{"formula": "NiSO4·H2O", "sg": "C2/c", "xc": "LAK", "site-resolved spin magnetic moment of Ni [μ_B]": 1.73}
{"formula": "rhombohedral nickel subsulphide", "xc": "revPBE", "site-resolved spin magnetic moment of Ni [μ_B]": 0.00}
{"formula": "Ni3V2O8", "sg": "Cmce", "xc": "B3LYP", "site-resolved spin magnetic moment of Ni [μ_B]": 1.68, "measured": "ordered moment = 2.28 μB (single crystal, for Ni, 0.1 K, single-crystal neutron diffraction)"}
{"formula": "CdCl2-type nickel diiodide", "sg": "R-3m", "xc": "rev-vdW-DF2", "site-resolved spin magnetic moment of Ni [μ_B]": 1.19, "measured": "ordered moment = 1.6 μB (for Ni, 4.2 K, neutron diffraction)"}
{"formula": "perovskite potassium nickel trifluoride", "sg": "Pm-3m", "xc": "r²SCAN+U", "site-resolved spin magnetic moment of Ni [μ_B]": 1.74, "measured": "ordered moment = 2.2 μB (cubic, for Ni, 4.2 K)"}
{"formula": "gamma′-Ni3Al", "sg": "Pm-3m", "xc": "PBE+D3", "site-resolved spin magnetic moment of Ni [μ_B]": 0.27, "measured": "ordered moment = 0.075 μB (cubic Cu3Au type (L1_2), for Ni, magnetisation)"}
{"formula": "L21 AlHfNi2", "xc": "r²SCAN+D3", "site-resolved spin magnetic moment of Ni [μ_B]": 0.00}
{"formula": "Heusler Ni2MnSn", "sg": "Fm-3m", "xc": "r²SCAN+rVV10", "site-resolved spin magnetic moment of Ni [μ_B]": 0.29, "site-resolved spin magnetic moment of Mn [μ_B]": 3.82}
{"formula": "polydymite (trinickel tetrasulfide)", "xc": "r²SCAN+rVV10", "site-resolved spin magnetic moment of Ni [μ_B]": 0.37}
{"formula": "Ni3Ta", "sg": "P2_1/m", "xc": "rev-vdW-DF2", "site-resolved spin magnetic moment of Ni [μ_B]": 0.00}